[GGA-PBEsol] Ag6InAu (P4/mmm): theoretical density = 11.57 g/cc, average nearest-neighbor distance = 2.871 angstrom, lattice parameter a = 4.135 angstrom, c-axis lattice parameter = 8.051 angstrom, mean distance d_avg of the 12 nearest atoms from the Au site = 2.880 angstrom
[r²SCAN] La2O2Se (P-3m1), +1% biaxial strain in the (10-10) plane: directional harmonic mean hole mass ⟨1/m_h*⟩⁻¹ = 0.970 m₀, energy difference ΔE with respect to the unstrained lattice = 2.055 meV atom⁻¹, direction-averaged in-plane stress σ_ip (positive for tension) = 1.669 GPa
[GGA-PBE] MnCaS3 (P6_3mc) (remark: doubtful): density of electronic states g(E) within roughly 0.2 eV on either side of the Fermi level = 0.172 states/eV per atom, degree of spin polarisation around E_F = -44.53 %
[PET-OMat-S (machine-learned potential)] Al2IrLi (Fm-3m): mean atomic volume = 13.7 Å3/atom [measured: volume = 13.54 Å³/atom (diffraction)]
[PBE+D3(BJ)] 2H-Ag, +3% equibiaxial strain in (0001) (remark: without LO-TO splitting): highest Γ-point phonon frequency = 183 cm^-1
[GGA-PBE] ScIn5N6 (Cm): ΔE_f = -0.36 eV atom⁻¹
[MACE-MPA-0 (machine-learned potential)] MoSiAs (P4/nmm): c44 = 97.07 GPa, Poisson's ratio (Voigt–Reuss–Hill average) = 0.308, polycrystalline longitudinal elastic wave velocity v_l = 6.457 km/s, transverse sound velocity v_t of the polycrystalline aggregate = 3.400 km/s, Debye temperature Θ_D from the average sound velocity = 454.4 K
[PBE+D3(BJ)] InSbSeTe2 (C2/m): theoretical density = 6.535 g/cc, average nearest-neighbor distance = 2.927 angstrom, lattice parameter a = 19.47 angstrom, cell length b = 4.161 angstrom, c-axis lattice parameter = 7.218 angstrom, angle β between the conventional lattice vectors a and c = 97.25 deg
[PET-MAD-S 1.6 (machine-learned potential)] spinel In2ZnO4: arithmetic mean of the Voigt and Reuss shear moduli = 61.76 GPa, Hill-averaged Young's modulus = 163.4 GPa, c11 = 216.0 GPa, c12 = 122.5 GPa, c44 = 74.41 GPa, Poisson's ratio (Voigt–Reuss–Hill average) = 0.323
[r²SCAN] SiC (Cm): computed energy band gap = 0.00 eV [measured: SiC (6H, P63mc): band gap = 2.9 eV (298 K)]
[r²SCAN] Si3Ge3N8 (R3), +4.5% uniaxial strain along [0001]: energy difference ΔE with respect to the unstrained lattice = 28.49 meV atom⁻¹, tension-positive uniaxial stress = 19.10 GPa
[WC] VTiO4 (Cmmm), +1.5% equibiaxial strain in (100): net magnetic moment μ = 0.17 Bohr magnetons per atom
[PET-OMat-S (machine-learned potential)] PbSiCSn (Pmm2): ΔE_f = 0.40 eV atom⁻¹
[rigid-ion Morse (force field)] Ti2SrBaO6 (Pm) (remark: doubtful): mean atomic volume = 12.4 Å3/atom
[rigid-ion Morse (force field)] cubic perovskite TiMgO3: softest optical mode frequency at q = 0 (negative if unstable) = -167.8 cm^-1
[SevenNet-l3i5 (machine-learned potential)] Al6Cu2AgCo (P3m1): ΔE_f = -0.25 eV atom⁻¹